Calculated properties

rhombohedral K3SbSe4 (space group No. 161) was studied in GGA-PBEsol, where its calculated largest energy gap near the Fermi level equals 1.412 eV and its calculated HOMO-LUMO energy gap ΔEHL equals 1.346 eV.
trigonal Zr2HfN3(10-10) (space group No. 164) (slab thickness = 11.1 Å) was studied in r2SCAN+rVV10, where its work function Φ equals 3.90 eV.
Within r²SCAN, a (100) film of VO2 (about 9 Å thick, with Se for the outermost O) is found to have a calculated band gap Eg of 0.00 eV.
A neutral Sb-site vacancy (site 1 of 3) in monoclinic BiSb3Se3Te3 (space group No. 8) (30-atom supercell, referenced to the pure elements) was studied in PET-OMat-S+D3(BJ) (machine-learned potential), where its ΔEf equals 1.51 eV.
Within MACE-MPA-0 (machine-learned potential), a neutral As-site vacancy in rhombohedral Mg2AsI (space group No. 160) (28-atom supercell, referenced to the pure elements) is found to have a ΔEf of 2.12 eV.
orthorhombic Zr3CN2(001) (space group No. 71) (slab thickness = 9.8 Å) was studied in GGA-PBEsol, where its nearest-neighbor distance averaged over all atoms equals 2.218 Å, its film thickness t from the outermost nuclear positions equals 7.913 Å and its shortest interatomic contact equals 2.170 Å.
rhombohedral In3ScO6 (space group No. 146) was studied in SevenNet-0 (machine-learned potential), where its isotropic shear modulus μ (Hill approximation) equals 56.43 GPa, its modulus of elasticity (Hill average) equals 151.0 GPa, its single-crystal elastic constant C11 equals 253.6 GPa, its single-crystal elastic constant C12 equals 139.4 GPa, its single-crystal elastic constant C13 equals 109.6 GPa and its single-crystal elastic constant C33 equals 197.1 GPa.
Within rev-vdW-DF2, a two-dimensional structure of 2H-WTe2 (1L) is found to have a conduction band minimum below the vacuum level of 3.78 eV.
The (10-10) surface of wurtzite CdTe (space group P63mc) (8.1 Å film) was studied in r2SCAN+D4, where its calculated band gap Eg equals 1.82 eV. When CdTe (wurtzite, P63mc) is measured, the band gap is 1.53 eV (nanostructure, micro-photoluminescence).
Within SevenNet-l3i5 (machine-learned potential), a neutral Se-site vacancy in rhombohedral ordered ZnS0.5Se0.25Te0.25 (space group No. 160) (32-atom supercell, referenced to the pure elements) is found to have a ΔEf of 3.41 eV.
Within GGA-PBEsol, the (11-20) surface of Cd4As2S (space group P3m1) (11.1 Å film) is found to have a conduction band minimum below the vacuum level of 4.47 eV.
Within PBE+D3(BJ), Ga2TeSe (space group P3m1) is found to have a formation energy from the elements of -0.41 eV atom⁻¹.
Within HSE06@PBE, rhombohedral CdCs4AsP(11-20) (space group No. 160) (slab thickness = 6.2 Å) is found to have a calculated minimum direct band gap of 0.928 eV.
orthorhombic PdPtGe2(010) (space group No. 31) (slab thickness = 11.4 Å) was studied in GGA-PBEsol, where its nearest-neighbor distance averaged over all atoms equals 2.488 Å, its film thickness t from the outermost nuclear positions equals 10.51 Å and its shortest interatomic contact equals 2.458 Å.
The neutral Sc self-interstitial in rhombohedral Sc2O3 (space group No. 167) (calculated in a cell of 40 atoms) was studied in GGA-PBE (remark: doubtful), where its total spin magnetic moment of the cell equals 0.346 Bohr magnetons and its maximum atom-resolved spin moment equals 0.033 Bohr magnetons.
wurtzite CdS was studied in HSE06@PBE, where its calculated minimum direct band gap equals 2.126 eV. When CdS (P63mc) is measured, the band gap is 2.4 eV (greenockite).
Within LDA, tetragonal BaO2(001) (space group No. 139) (slab thickness = 10.4 Å) is found to have a calculated minimum direct band gap of 2.263 eV.
Within PBE+D3(BJ), neutral antisite Ga on the Te sublattice (site 2 of 2) in trigonal GaIn5Te2Se4 (space group No. 156) (calculated in a cell of 36 atoms) (remark: doubtful) is found to have a total spin magnetic moment of the cell of 0.333 Bohr magnetons and a maximum atom-resolved spin moment of 0.027 Bohr magnetons.
A neutral interstitial H atom in trigonal ordered Hf0.25Zr0.25Ti0.5S2 (space group No. 156) (calculated in a cell of 36 atoms) was studied in LDA (remark: doubtful: the moment doesn't fit the electron count, so bands are partly filled on this k-mesh), where its total spin magnetic moment of the cell equals 0.518 Bohr magnetons and its maximum atom-resolved spin moment equals 0.117 Bohr magnetons.
Within TPSS, trigonal VTaN2 (space group No. 143) is found to have a D(E) averaged from about 0.4 eV below to about 0.4 eV above EF of 0.306 states/eV per atom.
monoclinic ordered Zr0.5Ti0.5O2(001) (space group No. 13) (slab thickness = 10.3 Å) was studied in LDA, where its valence band maximum below the vacuum level equals 6.32 eV.
trigonal ordered Sn0.5Si1.5GeC (space group No. 156) was studied in r²SCAN, where its mean atomic volume equals 17.0 Å3/atom.
Within GGA-PBE, rhombohedral GeS(11-20) (space group No. 160) (slab thickness = 9.4 Å) is found to have a conduction band minimum below the vacuum level of 4.01 eV. As measured, GeS (Pnma) has an electron affinity of 4.11 eV (photoemission ionisation energy minus band gap).
trigonal LuLaO3(11-20) (space group No. 156) (slab thickness = 7.5 Å) was studied in PBE+D3(BJ), where its calculated minimum direct band gap equals 3.079 eV. In experiments on LuLaO3 (Pnma), the optical gap is 5.6 eV (at an unstated temperature, on a single crystal).
tetragonal ordered Hf0.25Zr0.75O2 (space group No. 121) was studied in GGA-PBEsol, where its average electronic part of the relative permittivity equals 5.481, its n_avg (long-wavelength limit, mean over directions) equals 2.341 and its linear birefringence (e-ray index minus o-ray index) equals -0.121.
rhombohedral Al4ZnPd (space group No. 166) was studied in PET-MAD-S 1.6 (machine-learned potential), where its softest optical mode frequency at q = 0 (negative if unstable) equals 94.59 1/cm.
Zn on the In site (site 1 of 4) in triclinic ordered In0.5Ga0.25Al0.25As0.5P0.5 (space group No. 1) (site fraction 1/8) was studied in GGA-PBEsol, where its lattice parameter a equals 4.022 Å, its b-axis lattice constant equals 7.056 Å, its cell length c equals 14.09 Å, its average distance from the impurity site to the 4 nearest atoms equals 2.392 Å and its relative change in volume per atom equals -1.807 %.
The (110) surface of MnFe2Ni3 (space group Pmmm) (8.1 Å film) was studied in GGA-PBEsol, where its D(E) averaged from about 0.2 eV below to about 0.2 eV above EF equals 0.871 states/eV per atom, its spin polarisation near the Fermi level equals -42.17 % and its maximum atom-resolved spin moment equals 3.440 Bohr magnetons.
rhombohedral ordered Sc0.5Al0.5N(11-20) (space group No. 166) (slab thickness = 7.6 Å) was studied in GGA-PBEsol, where its surface energy equals 2.94 J m-2.
A two-dimensional structure of tetradymite-type Sb2SeTe2 (2 layers thick) was studied in PBE+D3(BJ), where its valence band maximum below the vacuum level equals 4.69 eV.
A sheet of Ge2SSe (space group P21/m) (2 layers) was studied in rev-vdW-DF2, where its calculated band gap Eg equals 1.14 eV. When bulk Ge2SSe (alloy, Pnma) is measured, the band gap is 1.38 eV (polarised absorption and photoreflectance).
Within GGA-PBEsol, the (110) surface of TiMoN (space group I41md) (7.4 Å film) is found to have a D(E) averaged from about 0.2 eV below to about 0.2 eV above EF of 0.833 states/eV per atom.